- Nb7Rh6 [No. 166], (01-12)-oriented surface: r2SCAN E_surf 2.44 J/m^2
- PtCd2In [No. 194], (11-21)-oriented surface: RPBE E_surf 0.57 J/m^2
- Ni2ZnGe2 [No. 164]: r2SCAN density 7.95 g cm⁻³, ΔE vs. competing phases 26 meV atom⁻¹, cohesive energy 3.91 eV atom⁻¹, Fermi-level density of states 0.23 per eV per atom
- alpha-GaGeTe: HSE06 heat of formation -0.31 eV atom⁻¹
- MnFeCoGe [F-43m]: r2SCAN magnetic moment per atom 1.01 μ_B/atom [lab value: saturation moment per atom = 1.05 μB (polycrystal, 3 K, vibrating sample magnetometry)]
- CaMnSiO4 [No. 62]: HSE06 magnetic moment per atom 0.00 μ_B/atom
- La3MgAlS7 [No. 173]: HSEsol magnetic moment per atom 0.00 μ_B/atom
- CrB-type PrNi: r2SCAN, from the Fermi surface direction-averaged plasma frequency 4.33 eV
- Ta4W [No. 87], (231)-oriented surface: r2SCAN E_surf 2.92 J/m^2
- BaSi2O5 [Cmce]: r2SCAN r2SCAN electronic dielectric constant 3.33
- Zr3Sn4Sb2 [No. 5], (131)-oriented surface: r2SCAN E_surf 0.99 J/m^2
- Sr3MgZn7 [No. 63]: r2SCAN magnetic moment per atom 0.00 μ_B/atom